Calculated properties

[HSE] YHf2 (R-3m): volume per atom = 25.8 Å³ per atom
[GGA-PBEsol] SSn6Te5 (#164): volume per atom = 29.7 Å³ per atom
[PET-OMat-S (machine-learned potential)] La2P2PdPt (#187): volume per atom = 21.2 Å³ per atom
[PET-OMat-S (machine-learned potential)] Fe2PdPtNi4B4 (Amm2): volume per atom = 9.8 Å³ per atom
[EAM (force field)] Pt3Pd (Cmmm): volume per atom = 14.9 Å³ per atom
[EAM (force field)] CoPt (#51) (remark: not the ground state): volume per atom = 12.7 Å³ per atom; vs experiment: CoPt (P4/mmm): volume = 13.34 Å³/atom (diffraction)
[MACE-MPA-0 (machine-learned potential)] Ba6In2NO (#225): volume per atom = 34.8 Å³ per atom
[GGA-PBEsol] CoCuRu2 (#166): volume per atom = 12.2 Å³ per atom
[HISS+SOC] TiIr7 (Fm-3m), +1% biaxial strain in the (001) plane: volume per atom = 14.1 Å³ per atom
[PET-OMat-S (machine-learned potential)] Cl4CuNa3 (#121): volume per atom = 27.2 Å³ per atom
[PET-OMAD-S+D3(BJ) (machine-learned potential)] HgMgO3Zn (#10): volume per atom = 11.5 Å³ per atom
[HSE] GaLiSSe (#24), -1.5% biaxial strain in the (001) plane: volume per atom = 21.4 Å³ per atom
[GGA-PBEsol] BInSb2 (#160): volume per atom = 23.9 Å³ per atom
[r²SCAN] Pb3SiGe4 (Pmm2): volume per atom = 28.9 Å³ per atom
[SevenNet-l3i5 (machine-learned potential)] SrCoO6I (P312): volume per atom = 13.7 Å³ per atom
[r²SCAN] LaMo2N6Y (#38), -0.75% biaxial strain in the (010) plane: volume per atom = 14.3 Å³ per atom